Q: What does PET-MAD-S 1.6 (machine-learned potential) give for Y2Ga2Se (space group R-3m, No. 166) (ε_biax = +1.5% in the (0001) plane)?
A: The energy relative to the unstrained cell is 4.845 meV/atom and the mean in-plane stress, positive in tension is 2.192 GPa.

Task: estimate the MACE-MPA-0 (machine-learned potential) result for La4SnPTe2 (space group P2/m, No. 10).
Answer: formation energy -1.44 eV/atom

Q: What does PBEsol give for Ru2NiAl3 (space group P4/mmm, No. 123) (under uniaxial strain of -1.6% in the [001] direction)?
A: The density of states within about 0.2 eV of the Fermi level is 0.581 states/eV per atom, the energy relative to the unstrained cell is 2.904 meV/atom and the uniaxial stress, positive in tension is -4.188 GPa.

Q: What does r2SCAN give for Cu2CrGeSe4 (space group I-42m, No. 121)?
A: The density is 5.317 g/cm³, the mean distance to the nearest neighbour is 2.416 Å, the lattice constant a is 5.765 Å, the lattice constant c is 10.67 Å and the mean distance from the Ge site to its 4 nearest neighbours is 2.396 Å.

Q: What does r2SCAN give for ordered Cd0.5Zn0.5Se (space group P3m1, No. 156) (ε_biax = -3.6% in the (0001) plane)?
A: The energy relative to the unstrained cell is 22.43 meV/atom and the mean in-plane stress, positive in tension is -3.932 GPa.

Experiment gives Zn3V2O8 (Cmce) a band gap of 2.96 eV (powder, UV-vis absorption edge with integrating sphere).
Q: What does RS-DDH give for Zn3V2O8 (space group R-3m)?
A: The calculated band gap is 5.15 eV.

Q: What does PBEsol give for InGa2Al3N6 (space group P3m1, No. 156) (ε_biax = -2.25% in the (0001) plane)?
A: The lattice constant a is 3.126 Å, the lattice constant c is 15.84 Å, the density is 5.191 g/cm³, the mean distance to the nearest neighbour is 1.909 Å, the shortest distance from In to its first shell of neighbours is 2.055 Å and the longest distance from In to its first shell of neighbours is 2.160 Å.

Task: estimate the HSE06 result for Ca5Au4Pb (space group P4/mmm, No. 123) (remark: doubtful).
Answer: density of states within about 0.2 eV of the Fermi level 0.376 states/eV per atom

Task: estimate the r2SCAN result for LuNi5 (space group P6/mmm, No. 191).
Answer: formation energy -0.31 eV/atom

In experiments on Y3GaO6 (Cmc21), a = 8.843, b = 11.098, c = 5.398 Å (powder, 295 K, X-ray diffraction, on the paper's own axes).
Q: What does HSE06 give for Y3GaO6 (space group Cmc2_1, No. 36) (ε_biax = +2% in the (001) plane)?
A: The lattice constant a is 9.007 Å, the lattice constant b is 11.31 Å, the lattice constant c is 5.333 Å, the density is 5.289 g/cm³, the mean distance to the nearest neighbour is 2.035 Å and the shortest distance from Y to its first shell of neighbours is 2.202 Å.

Q: What does PET-OMat-S (machine-learned potential) give for Pt8Ni (space group I4/mmm, No. 139)?
A: The elastic constant C44 is 75.88 GPa, the Poisson's ratio (Hill average) is 0.391, the longitudinal speed of sound in a polycrystal is 3.891 km/s, the transverse speed of sound in a polycrystal is 1.647 km/s and the elastic Debye temperature is 224.1 K.

Q: What does rMS-RPBEl give for LiYbCd (space group P-6m2, No. 187) (under uniaxial strain of -3% in the [11-20] direction) (remark: 4f levels left out)?
A: The calculated band gap is 0.00 eV.

Task: estimate the mBEEF result for CdGeCl6 (space group R-3, No. 148).
Answer: formation energy -0.96 eV/atom

Task: estimate the PET-OMAD-S (machine-learned potential) result for ordered In0.5Al0.5Sb (space group R3m, No. 160) (remark: without LO-TO splitting).
Answer: highest zone-center phonon frequency 306 cm-1

Q: What does r2SCAN give for Mo2RuNiSi2 (space group F-43m, No. 216)?
A: The density of states within about 0.4 eV of the Fermi level is 0.606 states/eV per atom, the spin polarisation near the Fermi level is 46.18 % and the largest spin moment on one atom is 1.680 μB.

As measured, LaAuSb (P63/mmc) has a volume of 26.13 Å³/atom (295 K, diffraction).
Task: estimate the r2SCAN result for LaAuSb (space group P6_3/mmc, No. 194).
Answer: volume 27.1 Å³/atom